| compound | space group | case | method | remark | result | experiment |
|---|---|---|---|---|---|---|
| tetragonal lutetium tantalate | #88 | - | DFT (r2SCAN) | - | static dielectric constant κ 22.0 | LuTaO4 (M'-type fergusonite, P2/a, P2/c): static permittivity = 16.2 (ceramic, 300 K, infrared reflectivity fit) |
| monoclinic diantimony trioxide | #14 | - | evGW0@r²SCAN | - | calculated minimum direct band gap 3.708 eV | Sb2O3 (orthorhombic, Pccn): optical gap = 3.3 eV |
| MgTlInZnF6 | F-43m | - | DFT (r2SCAN) | - | electron effective mass 0.45 mₑ | - |
| V4WRu | Cmmm | -3% biaxial strain in the (001) plane, other dimensions held | AM05 | - | electronic density of states near the Fermi level (within about 0.2 eV) 0.473 states/eV per atom | - |
| Ga3AlPN3 | Pm | - | rVV10 | - | electronic density of states near the Fermi level (within about 0.4 eV) 0.041 states/eV per atom | - |
| W2GeC | P63/mmc | on the lattice of Nb2GeC | hybrid DFT (HSE06) | - | lowest zone-center optical phonon frequency (negative if imaginary) 42.13 cm^-1 | - |
| monoclinic ordered In₁.₅Ga₀.₅SSe₂ | #8 | - | DFT (r2SCAN) | - | average volume per atom 32.3 Å³/atom | - |
| cubic intermetallic IrLiIn₂ | #225 | - | DFT (r2SCAN) | - | calculated band gap 0.00 eV | - |
| rhombohedral ordered In₀.₆Ga₀.₄As₀.₂Sb₀.₈ | #160 | - | SG4 | - | formation energy per atom -0.05 eV per atom | - |
| monoclinic ordered In₀.₅Ga₀.₅As₀.₇₅P₀.₂₅ | #5 | - | r²SCAN+D3(BJ) | - | formation energy per atom -0.41 eV per atom | - |
| orthorhombic Ti₅Ge (titanium germanide) | #65 | - | hybrid DFT (HSE06) | - | formation energy per atom -0.27 eV per atom | - |
| ScGe2SbSe5 | Cm | - | optPBE-vdW | - | average volume per atom 26.1 Å³/atom | - |
| rhombohedral Cd₅HgSSe₅ | #146 | - | DFT (PBEsol) | - | average volume per atom 27.6 Å³/atom | - |
| orthorhombic ordered Hf₀.₅Ti₀.₅PdW | #44 | - | DFT (PBEsol) | - | calculated band gap 0.00 eV | - |
| rhombohedral NaLuSe₂ (sodium lutetium selenide) | #166 | - | DFT (PBEsol) | - | lowest zone-center optical phonon frequency (negative if imaginary) 108.8 cm^-1 | - |
| AuGaTe2 | P1 | +1% biaxial strain in the (001) plane, other dimensions held | r²SCAN+D3(BJ) | - | mean distance to the closest neighbouring atom 2.579 Å; min. Au–1NN distance 2.509 Å; largest Au–ligand distance in the first coordination shell 3.603 Å | - |
| monoclinic ordered Ba₀.₅Sr₀.₅Pb₂Te₃ | #12 | uniaxial strain ∥ [010]: -3.6% | DFT (PBEsol) | - | average volume per atom 34.9 Å³/atom | - |
| orthorhombic Co₆Zn₃Si₂Ge | #65 | biaxial ε_∥ = -2%, (001) plane | DFT (r2SCAN) | without LO-TO splitting | highest Γ-point phonon frequency 393 cm^-1 | - |
| AgAlSiTe2Se2 | C2 | - | DFT (PBEsol) | - | compression modulus 36 GPa | - |
| trigonal Ga₂AlN₃ (gallium aluminum nitride) | #156 | uniaxial strain ∥ [0001]: +3% | DD-RSH-CAM | - | calculated minimum direct band gap 3.815 eV | Ga2AlN3 (alloy, P63mc): band gap = 4.09 eV (film, photoluminescence peak) |
| trigonal HfTiVN₃ (hafnium titanium vanadium nitride) | #156 | biaxial ε_∥ = +0.8%, (0001) plane | DFT (r2SCAN) | - | electronic density of states near the Fermi level (within about 0.2 eV) 0.503 states/eV per atom; total energy per atom referenced to zero strain 1.728 meV/atom; average of the two in-plane principal stresses (tension taken as positive) 3.408 GPa | - |
| rhombohedral Ge₃Sn₆C | #160 | - | DFT (PBEsol) | without LO-TO splitting | highest Γ-point phonon frequency 517 cm^-1 | - |
| chalcopyrite Ga₀.₅Al₀.₅As | - | - | DFT-LDA | - | average volume per atom 22.5 Å³/atom | - |
| tetragonal intermetallic Nb₂PtNi | #139 | - | DFT (r2SCAN) | - | product of resistivity and electron mean free path in the ab plane 7.503 10⁻¹⁶ Ω m²; ρλ figure of merit for c-axis transport 7.998 10⁻¹⁶ Ω m² | - |
| triclinic RbCdIrI₂Br₂Cl₂ | #1 | - | BEEF-vdW | - | formation energy per atom -0.97 eV per atom | - |
| hexagonal titanium(II) sulfide | #189 | - | DFT (PBEsol) | - | lowest zone-center optical phonon frequency (negative if imaginary) 99.84 cm^-1 | - |
| C16 Al₂Cu | - | - | DFT (r2SCAN) | - | average volume per atom 14.4 Å³/atom | volume = 14.96 Å³/atom (diffraction) |
| rhombohedral Ag₂SrCdCl₆ (silver strontium cadmium chloride) | #146 | - | hybrid DFT (HSE06) | - | theoretical density 3.930 g/cm3; mean distance to the closest neighbouring atom 2.674 Å; a-axis lattice constant 6.990 Å; c lattice constant 18.83 Å; mean distance between the strontium site and the 6 closest atoms 2.900 Å | - |
| tetragonal copper aluminium diselenide | #84 | - | r²SCAN+rVV10 | - | average volume per atom 25.0 Å³/atom | CuAlSe2 (I-42d): volume = 21.54 Å³/atom (diffraction) |
| ZrVBr6 | P-31m | - | rVV10 | - | formation energy per atom -1.48 eV per atom | - |
| tetragonal NaBaAgHfSe₄ | #82 | - | HISS | - | calculated minimum direct band gap 2.870 eV; directionally averaged hole effective mass (harmonic mean) 0.651 mₑ | - |
| orthorhombic intermetallic VRuRhPt | #47 | - | DFT (PBEsol) | without LO-TO splitting | highest Γ-point phonon frequency 231 cm^-1 | - |